Simulation summary

Within PBE+D4, the (001) surface of Li4NH (space group I41/a) (9.8 Å film) is found to have a calculated smallest direct gap of 1.272 eV.
A (11-20) slab of BeGeAs₂ (space group R3m) (3.8 Å thick film) was studied in LDA, where its calculated smallest direct gap equals 1.325 eV.
A (100) slab of Mg₃Zn₂O₅ (space group C2/m) (8.6 Å thick film) was studied in HSE06+D4, where its calculated smallest direct gap equals 0.540 eV.
LiCuHf₂Se₅ (space group Cmcm) was studied in HSE06, where its calculated smallest direct gap equals 1.094 eV.
Within r²SCAN, KCl is found to have a calculated smallest direct gap of 5.950 eV. Experimentally, KCl (Fm-3m) has an optical gap of 7.8 eV (lowest absorption peak).
A (001) slab of KI (thickness ≈ 11 Å) was studied in HSE06@PBE, where its calculated smallest direct gap equals 4.808 eV.
AlB3N2P2 (space group Cm) was studied in HSE06@PBE, where its calculated smallest direct gap equals 2.892 eV.
Within revTPSS, the (100) surface of YSc2InN4 (space group I-4m2) (4.6 Å film) is found to have a calculated smallest direct gap of 1.083 eV.